Simulation summary

At the HSE06@PBE level, Al$_6$PAs$_5$ (Pm, no. 6) shows a computed band gap of 2.01 eV. At the HSE06@PBE level, a thin (010)-oriented layer of InI (thickness: approx. 12 Å) shows a computed band gap of 1.80 eV. Experiment gives bulk Sb2SeTe2 (R-3m) a band gap of 0.34 eV (296 K, optical transmission). At the HSE06 hybrid DFT level, a freestanding sheet of tetradymite-type Sb$_2$SeTe$_2$ (R$\bar{3}$m, no. 166) (layer count 2) shows a computed band gap of 0.60 eV. According to PBE+D4, InAg$_3$ (I4/mmm, no. 139) has a computed band gap of 0.00 eV. According to PBE+D3, a freestanding sheet of SnHgSe$_2$ (Cm, no. 8) (layer count 4) has a computed band gap of 0.56 eV. According to DFT-LDA, the (1 0 0) ZrPtSi$_2$ surface (Pmn2$_1$, no. 31) (4.1 Å thick) has a computed band gap of 0.00 eV. At the SCAN level, LiNbN$_2$ (R$\bar{3}$m, no. 166) shows a computed band gap of 1.28 eV. At the DFT-LDA level, a sheet of AlNbTe4 shows a computed band gap of 0.00 eV. Measurements on P3N5 (amorphous) find an optical gap of 5.1 eV (film, approximate value). At the HSE06@PBE level, gamma-P$_3$N$_5$ shows a computed band gap of 4.11 eV. At the GGA-PBEsol level, the (0001) Ti$_3$Ag surface (P6$_3$/mmc, no. 194) (7.2 Å thick) shows a computed band gap of 0.00 eV. Measurements on InAs (wurtzite, P63mc) find a band gap of 0.44 eV (nanostructure, 300 K, polarized photocurrent spectroscopy). At the PBE+D3(BJ) level, the (10$\bar{1}$0) wurtzite InAs surface (P6$_3$mc, no. 186) (14.9 Å thick) shows a computed band gap of 0.44 eV. According to HSE06@PBE, a freestanding sheet of In$_2$AlGaSe$_2$Te$_2$ (Pm, no. 6) (layer count 2) has a computed band gap of 1.48 eV. According to HSE06@PBE, the (100) surface of Cs2PdI6 (I4/mmm) (4.6 Å film) has a computed band gap of 1.77 eV. At the optB88-vdW level, Fe$_4$Mn$_3$Pt (P4/mmm, no. 123) shows a computed band gap of 0.00 eV. At the HSE06@PBE level, Mg2GeSiN4 (P21) shows a computed band gap of 4.89 eV. At the HSE06@PBE level, the (11-20) surface of MgCd2Te3 (P3m1) (4.7 Å film) shows a computed band gap of 2.88 eV.